* WC-type zirconium monosulfide: r²SCAN cell volume per atom 17.9 Å³/atom [expt.: ZrS (P4/nmm): volume 19.88 Å³/atom (diffraction)]
* Ag2FeInO4 (C2/m): LDA theoretical band gap E_g 0.00 eV
* MgTiGa₂ (P4/mmm, tetragonal), uniaxial [001] strain of -0.8%: HSE06 theoretical band gap E_g 0.00 eV
* CuAlTe2 (Pm): PET-OMAD-S+D3(BJ) (machine-learned potential) (remark: doubtful) lowest optical-branch frequency at the BZ center (negative for an imaginary mode) 31.93 cm-1
* AlIn₃N₂PAs (Pm, monoclinic): r²SCAN+rVV10 (remark: doubtful: it includes the strain energy of another functional's geometry) mixing enthalpy with respect to Pmm2 In₄N₂PAs and Pmm2 Al₄N₂PAs 25.47 meV per atom
* AgInTe₂ (silver indium telluride) (P4̄m2, tetragonal): r²SCAN single-crystal elastic constant C33 54.04 GPa, single-crystal elastic constant C44 19.52 GPa, ν_VRH 0.349, aggregate compressional wave velocity V_P 3.237 km s⁻¹, S-wave velocity of the polycrystalline material 1.558 km s⁻¹, Debye temperature derived from elastic moduli 161.0 K [expt.: AgInTe2 (I-42d): Debye temperature 155.9 K (extrapolated to 0 K); AgInTe2 (diamond-like, I-42d): longitudinal speed of sound 3.159 km/s (ceramic, ultrasonic resonance interference), transverse speed of sound 1.516 km/s (ceramic, ultrasonic resonance interference)]
* Sc₃GaAl₂N₆ (P3̄m1, trigonal): r²SCAN cell volume per atom 10.0 Å³/atom
* Pb₂CdS₃ (P3̄m1, trigonal): LDA (remark: doubtful) electron band mass 0.24 m_e